Computed values

According to WC, HfN [P63/mmc] (remark: doubtful) has a mean Fermi velocity of 6.578 10⁵ m/s. According to DFT-PBEsol, hexagonal ZnBC [P-6m2] (remark: doubtful) has a mean Fermi velocity of 8.591 10⁵ m/s. According to DFT-PBEsol, hcp Ru has a mean Fermi velocity of 6.937 10⁵ m/s, a Drude plasma energy (mean over directions) of 8.906 eV, a Drude plasma energy (in the basal plane) of 8.560 eV, a Drude plasma energy (along c) of 9.561 eV, a resistivity times mean free path, ρλ (mean over directions) of 4.582 10⁻¹⁶ Ω m² and a resistivity times mean free path, ρλ (in the basal plane) of 5.115 10⁻¹⁶ Ω m². Experiment gives Ru (P63/mmc) a product of resistivity and mean free path of 5.06 10⁻¹⁶ Ω m² (film, by Fuchs' model, Fuchs-Sondheimer fit of resistivity against thickness). At the DFT-PBE level, rhombohedral AuCuF2 [R3m] (1.5 GPa) shows a mean Fermi velocity of 0.953 10⁵ m/s and a largest spin moment on one atom of 0.186 μB. According to DFT-PBEsol, orthorhombic PbSiCSn [Pmm2] (in the GeSiCSn lattice) (remark: doubtful) has a mean Fermi velocity of 8.586 10⁵ m/s. According to AM05, rhombohedral AgInTe2 [R3m] (remark: doubtful) has a mean Fermi velocity of 3.260 10⁵ m/s. At the PBE+D3(BJ) level, cubic La3Sn [Pm-3m] (remark: doubtful) shows a mean Fermi velocity of 3.197 10⁵ m/s. At the DFT-PBEsol level, hexagonal SiSn [P63/mmc] (remark: doubtful) shows a mean Fermi velocity of 10.19 10⁵ m/s. According to DFT-PBE, α-LiBi has a mean Fermi velocity of 13.69 10⁵ m/s. At the DFT-PBE level, Zn2SbBr [P3m1] (remark: doubtful) shows a mean Fermi velocity of 3.385 10⁵ m/s. According to DFT-PBE, orthorhombic BiAlPAs [Pmm2] has a mean Fermi velocity of 5.515 10⁵ m/s. At the MS2 level, tetragonal InGaBi2 [P4/mmm] (+4.5% biaxial strain parallel to (001)) (remark: doubtful) shows a mean Fermi velocity of 9.393 10⁵ m/s.